- SNF3 in Pnma, at 6 GPa: v2-sregTM hole effective mass m_h* harmonically averaged over directions 2.100 m₀
- AgSnZnMnSe4 in C2, spins parallel: HSE06 largest single-site spin moment (m_max) 4.225 μ_B
- hexagonal CCdFKO3 in P-6m2, hexagonal: GLLB-SC effective mass of electrons 0.49 m₀
- trigonal Mo2SSe7W2 in P3m1, trigonal, under biaxial strain of +1% in the (0001) plane: LDA hole effective mass m_h* harmonically averaged over directions 1.092 m₀
- MgHgZnCdS4 in Cm: HSE06 calculated energy band gap 2.09 eV
- orthorhombic ClLaSe in Pmmn, orthorhombic, at the lattice parameters of YSeCl: LMBJ (remark: doubtful) hole effective mass m_h* harmonically averaged over directions 0.645 m₀
- MnNi4 in I4/m: BEEF-vdW total magnetic moment per atom 1.14 μB/atom; vs experiment: Ni0.8Mn0.2 (alloy): saturation moment per atom = 0.43 μB (96 K, at elevated temperature, not extrapolated to 0 K, magnetization)
- CdMg3Te4 in Pmm2: r2SCAN cell volume per atom 34.1 Å3/atom
- cubic Br2Pt in Pa-3, cubic: LDA (remark: doubtful: the cell is unstable against strain in DFT) v_L (polycrystal) 3.611 km/s, transverse wave speed c_T in a polycrystalline solid 1.174 km/s, Debye characteristic temperature from elastic data 143.5 K
- orthorhombic BiSb3Zr2 in Fmm2, orthorhombic: MS1 calculated energy band gap 0.00 eV
- SbI3Cl8 in P-1: r2SCAN+D3(BJ) cell volume per atom 31.3 Å3/atom; vs experiment: volume = 31.29 Å³/atom (diffraction)
- CB4Cl6O in R3m: HSE06+D3 lattice constant a 11.22 angstrom, c-axis lattice parameter 7.609 angstrom, theoretical density 1.705 g/cm³, mean NN distance 1.613 angstrom, shortest B–X distance (X in the first shell) 1.503 angstrom, maximum first-shell bond length around boron 1.749 angstrom; vs experiment: a = 11.15, c = 7.586 Å (292 K, diffraction)
- hexagonal MnNi5 in P-62m, hexagonal: PBEsol+SOC density of electronic states g(E) within roughly 0.2 eV on either side of the Fermi level 1.434 states/eV per atom, largest single-site spin moment (m_max) 2.940 μ_B, largest orbital moment magnitude on any atom 0.046 μ_B
- tetragonal B2Ni3 in P4/mbm, tetragonal, under 6 GPa pressure: HSE06 calculated energy band gap 0.00 eV
- orthorhombic AsGa7N3P3 in Imm2, orthorhombic: PET-OMAD-S (machine-learned potential) cell volume per atom 16.2 Å3/atom
- monoclinic P4S3Se2 in C2/c, monoclinic: r2SCAN-L calculated energy band gap 0.66 eV
- trigonal Ag2Mn7Ru3 in P3m1, trigonal: SevenNet-0 (machine-learned potential) cell volume per atom 13.0 Å3/atom
- cubic IrLiSnTi in F-43m, cubic, at the lattice parameters of LiHfIrSn: mTASK (remark: doubtful) hole effective mass m_h* harmonically averaged over directions 0.714 m₀
- rhombohedral ordered Hg0.25Mg0.75S in R3m, rhombohedral: HSE06 calculated energy band gap 2.27 eV
- tetragonal AlCo3Nb2 in P4/mmm, tetragonal: OFR2 density of electronic states g(E) within roughly 0.2 eV on either side of the Fermi level 0.863 states/eV per atom
- tetragonal Ga2MgTe4 in I422, tetragonal, under 6 GPa pressure: BEEF-vdW density of electronic states g(E) within roughly 0.2 eV on either side of the Fermi level 0.112 states/eV per atom
- Ba2Cu4Sn3Bi in P-4m2, +2% biaxial strain in the (100) plane, other dimensions held: HSE06 (remark: doubtful) density of electronic states g(E) within roughly 0.2 eV on either side of the Fermi level 0.462 states/eV per atom
- tetragonal Nb4Ta3 in I4/mmm, tetragonal: r2SCAN calculated energy band gap 0.00 eV
- BaPbCl4 in P4/mmm: QSGW calculated minimum direct energy gap 6.485 eV